Computed values

compound & symmetry & case & method & result & measured \\
\hline
K$_{5}$Cl$_{4}$I & No. 166 & at 2 gigapascals & LAK & theoretical smallest direct gap 4.258 eV & - \\
Ca$_{2}$Mg$_{2}$HfScGe$_{4}$ & No. 38 & - & GGA-PBE & density of states within about 0.2 eV of the Fermi level 0.351 states/eV per atom & - \\
MgF$_{2}$ (magnesium difluoride) & No. 74 & starting space group Imma & GW (G₀W₀@PBE) & theoretical smallest direct gap 11.08 eV & MgF2 (P42/mnm): band gap 12.0 eV \\
hexagonal moly disilicide & - & - & GGA-PBEsol & formation energy -0.58 eV/atom & MoSi2 (I4/mmm): formation enthalpy -137 kJ/mol (give or take 0.016, at 298 K, by combustion calorimetry) \\